Simulation summary

At the PBEsol+DMFT level, an Al3 Co1 Ni3(110) slab in Imm2 (10.5 Å thick film) shows a calculated VBM–CBM gap of 0.00 eV.
According to vdW-DF3-opt1, a Pd4 Te1(110) slab in P-421c (15.2 Å thick film) has a calculated VBM–CBM gap of 0.00 eV.
According to HSE12s, a Cl6 Li1 Rb2 Ti1(10-10) slab in P-3m1 (6.0 Å thick film) (remark: doubtful: the cells may differ in a second way, such as a distortion that only some of them made, so their differences needn't come from the stated change) has a calculated VBM–CBM gap of 3.49 eV.
At the HSE06 level, an Au1 Mg3 Pd2 Y3(10-10) slab in P-62m (12.9 Å thick film) shows a calculated VBM–CBM gap of 0.00 eV.
According to GLLB-SC, a sheet of Sn3S4Se2 in C2/m (2 layers) has a calculated VBM–CBM gap of 1.78 eV.
At the HSE06+D3 level, an ultrathin sheet of S4 Te1 Zr1 in P2/m (1 ML) shows a calculated VBM–CBM gap of 1.83 eV.
At the r2SCAN level, a Sc1 Ti3(001) slab in Cmcm (7.0 Å thick film) shows a calculated VBM–CBM gap of 0.00 eV.
According to HSE06+D3, a sheet of ZrS2 in R-3m (2 layers) has a calculated VBM–CBM gap of 1.90 eV. In experiments on bulk ZrS2 (phase not stated), the band gap is 1.68 eV (indirect).
At the r2SCAN level, a slab model of the (11-20) surface of As1 Cu1 Mg1 (with a thickness of about 8 Å, orientation given in the ordered crystal's own axes) shows a calculated VBM–CBM gap of 0.44 eV.
At the r2SCAN level, a slab model of the (110) surface of Fe2 Pt3 V1 (~8 Å slab cut parallel to {110} of the tetragonal parent structure, with Os occupying the outermost Fe sites) (remark: doubtful) shows a calculated VBM–CBM gap of 0.00 eV.
At the r2SCAN level, Cd3Zn2Te3Se2 in Cm shows a calculated VBM–CBM gap of 1.11 eV.
According to r2SCAN, a Cr1 O4 Sn1(100) slab in I-4m2 (7.6 Å thick film) has a calculated VBM–CBM gap of 0.58 eV.
According to HSE06, Ni3Cu2Ga in P-3m1 has a calculated VBM–CBM gap of 0.00 eV.
At the PBEsol+DMFT level, a Mn1 Sb2 Sr1(100) slab in P4/nmm (8.7 Å thick film) (remark: not the ground state) shows a calculated VBM–CBM gap of 0.00 eV.
At the HSE06 level, O12 Te3 W1 in R-3 shows a calculated VBM–CBM gap of 3.28 eV.
At the BEEF-vdW level, the (100) surface of YMn2Ge2 in I4/mmm (7.8 Å film) shows a calculated VBM–CBM gap of 0.00 eV.
At the HSE06 level, Ho1 Rb1 S2 in R-3m (remark: not the ground state) shows a calculated VBM–CBM gap of 3.09 eV.
According to HSE06, a Ga1 Ir3 Y2(10-10) slab in P63/mmc (9.5 Å thick film) has a calculated VBM–CBM gap of 0.00 eV.
According to HSE06, a Fe1 Mn1 Si2 Y1(100) slab in I-4m2 (7.7 Å thick film) has a calculated VBM–CBM gap of 0.00 eV.
According to r²SCAN+rVV10, the (010) surface of Na2Cu2CrTe4 in C2/m (7.9 Å film) has a calculated VBM–CBM gap of 0.00 eV.
At the TASK level, the (100) surface of Pb2SSe in P4/nmm (13.0 Å film) shows a calculated VBM–CBM gap of 1.98 eV. In the lab, bulk PbS0.5Se0.5 (alloy, Fm-3m) shows a band gap of 0.33 eV (300 K).
At the SOGGA level, an Au2 Bi1 In1 Sn1(001) slab in C2/m (8.1 Å thick film) shows a calculated VBM–CBM gap of 0.00 eV.
According to r²SCAN+SOC, Au1 Ca1 La1 Zn1 in F-43m has a calculated VBM–CBM gap of 0.00 eV.
At the HSE06 level, a Fr1 In1 O2(110) slab in I-42d (6.7 Å thick film) shows a calculated VBM–CBM gap of 2.68 eV.